{"formula": "CaMgSn2O6", "sg": "Imm2, no. 44", "xc": "r2SCAN+D3(BJ)", "static dielectric constant κ": 24}
{"formula": "Fr2RbBiH3F3", "sg": "Fmm2, no. 42", "xc": "HSE", "cell volume per atom [Å3/atom]": 25}
{"formula": "Hf2PtSe3STe2", "sg": "Cm, no. 8", "xc": "PET-OMat-S+D3(BJ) (machine-learned potential)", "enthalpy of formation [eV per atom]": -0.9}
{"formula": "Pt2CuLi", "sg": "Fm-3m, no. 225", "case": "keeping the Pt2CuZn lattice", "xc": "r²SCAN", "N(E) within ~0.2 eV of EF [states/eV per atom]": 0.675, "mean carrier speed at the Fermi energy [10⁵ m/s]": 3.958, "Drude plasma energy ħω_p averaged over directions [eV]": 5.742, "direction-averaged resistivity scaling figure of merit (ρ0λ) [10⁻¹⁶ Ω m²]": 8.975}
{"formula": "NbCuNi6", "sg": "Cmmm", "xc": "HSE", "enthalpy of formation [eV per atom]": 0.0}
{"formula": "Ti2IrPtGe2", "sg": "P-4m2", "xc": "rSCAN", "N(E) within ~0.4 eV of EF [states/eV per atom]": 0.840}
{"formula": "SrAlPdGe2", "sg": "I-4m2, no. 119", "xc": "r2SCAN+SOC", "cell volume per atom [Å3/atom]": 20}
{"formula": "HgIn2PbCl4", "sg": "C2/m", "xc": "GGA-PBEsol", "lowest zone-centre optic mode frequency (negative when imaginary) [cm^-1]": 18.69}
{"formula": "Si5Ge3", "sg": "Cm", "xc": "Tersoff (force field)", "maximum zone-centre phonon frequency ω_max of the modelled cell [cm^-1]": 506.3, "enthalpy of mixing ΔH_mix with respect to pure P63/mmc silicon and P63/mmc germanium [meV/atom]": 8.144}
{"formula": "V5Sn", "sg": "Cmmm", "xc": "GGA-PBEsol", "enthalpy of formation [eV per atom]": -0.1}
{"formula": "Sn7GeAs8Se8", "sg": "P2, no. 3", "case": "at 3 gigapascals", "xc": "HSE06+D3(BJ)", "calculated lowest direct bandgap [eV]": 1.900}
{"formula": "NbRh5", "sg": "Cmmm", "case": "+2.4% biaxial strain in the (001) plane", "xc": "HSE", "N(E) within ~0.2 eV of EF [states/eV per atom]": 0.521, "energy difference ΔE with respect to the unstrained lattice [meV/atom]": 21.83, "average in-plane stress (tensile positive) [GPa]": 9.990}
{"formula": "Sr3FeO", "sg": "Pm-3m", "xc": "PBEsol+SOC", "N(E) within ~0.4 eV of EF [states/eV per atom]": 1.324, "maximum spin magnetic moment on a single atom [μ_B]": 2.835, "largest magnitude of the atomic orbital moment μL [μ_B]": 0.219}
{"formula": "stannite-type Cu2HgSiTe4", "case": "uniaxial strain ∥ [100]: +1.6%, transverse dimensions constant", "xc": "GW (G0W0@r2SCAN)", "calculated lowest direct bandgap [eV]": 0.441}
{"formula": "FeSi", "sg": "Pm-3m", "case": "+2% biaxial strain in the (111) plane", "experimental value": "unstrained FeSi (B20, P213): band gap 0.05 eV (at low temperature, approximate)", "xc": "r²SCAN", "calculated bandgap energy [eV]": 0.0}
{"formula": "VRhSb", "sg": "F-43m, no. 216", "case": "at 2.5 gigapascals", "xc": "r²SCAN", "cell volume per atom [Å3/atom]": 18}
{"formula": "TiVAs", "sg": "P4/nmm", "xc": "LDA", "cell volume per atom [Å3/atom]": 15}
{"formula": "InGaSb2", "sg": "P3m1", "xc": "AM05", "enthalpy of formation [eV per atom]": -0.1}
{"formula": "Re", "sg": "Pm-3n", "experimental value": "Re (P63/mmc): volume 14.71 Å³/atom (diffraction)", "xc": "TM", "cell volume per atom [Å3/atom]": 15}
{"formula": "Cs2CaH2F2", "sg": "I4/mmm", "case": "at 2 GPa", "xc": "PBE0+SOC", "cell volume per atom [Å3/atom]": 21}
{"formula": "CaCuNiP2", "sg": "I-4m2", "xc": "GGA-PBEsol", "N(E) within ~0.2 eV of EF [states/eV per atom]": 0.257, "shear modulus (VRH average) [GPa]": 74.70, "Young's modulus (Voigt–Reuss–Hill average) [GPa]": 185.8, "elastic constant C11 [GPa]": 224.2, "elastic constant C12 [GPa]": 48.16, "elastic constant C13 [GPa]": 80.45}
{"formula": "MgZnSn", "sg": "P63/mmc, no. 194", "xc": "r2SCAN-L", "remark": "doubtful: it includes the strain energy of another functional's geometry", "enthalpy of formation [eV per atom]": 0.0}
{"formula": "tetragonal scheelite bismuth vanadate", "xc": "N12", "remark": "doubtful: it includes the strain energy of another functional's geometry", "enthalpy of formation [eV per atom]": -1.9}
{"formula": "Mg4ZnSe5", "sg": "R3m, no. 160", "xc": "BLYP", "cell volume per atom [Å3/atom]": 27}
{"formula": "Ru4Ni2AlGa5", "sg": "I4mm", "xc": "GGA-PBEsol", "enthalpy of formation [eV per atom]": -0.4}
{"formula": "SnMoS2Te2", "sg": "P-6m2", "xc": "LDA", "remark": "doubtful: it includes the strain energy of another functional's geometry", "enthalpy of formation [eV per atom]": -0.2}
{"formula": "Pd2SiGe2", "sg": "Cm, no. 8", "xc": "BLYP", "N(E) within ~0.2 eV of EF [states/eV per atom]": 0.386}
{"formula": "BaZn4Ge2Si", "sg": "P4/mmm, no. 123", "xc": "SG4", "remark": "doubtful: it includes the strain energy of another functional's geometry", "enthalpy of formation [eV per atom]": -0.2}
{"formula": "FePt2Ni", "sg": "P4/mmm", "xc": "PBEsol+DMFT", "long-time d-shell moment in the paramagnet (maximum over sites) [μ_B]": 2.816, "largest instantaneous d-shell moment m_inst [μ_B]": 2.980}
{"formula": "MoSi2-type Ti2Zn", "xc": "LDA+SOC", "remark": "without LO-TO splitting", "highest-frequency Γ mode without LO–TO splitting [cm^-1]": 285}
{"formula": "NbZr3C2N2", "sg": "Cmmm, no. 65", "case": "keeping the HfZr3C2N2 lattice", "xc": "r²SCAN", "electron-phonon resistivity at 300 K [micro-ohm cm]": 27}
{"formula": "Ti3Sn", "sg": "Pm-3m", "case": "+1.6% biaxial strain in the (001) plane, other dimensions held", "xc": "r²SCAN", "mean nearest-neighbour (NN) spacing [Å]": 2.961, "shortest Sn–neighbor distance in the first coordination shell [Å]": 2.961, "longest Sn–neighbour distance in the first coordination sphere [Å]": 2.985}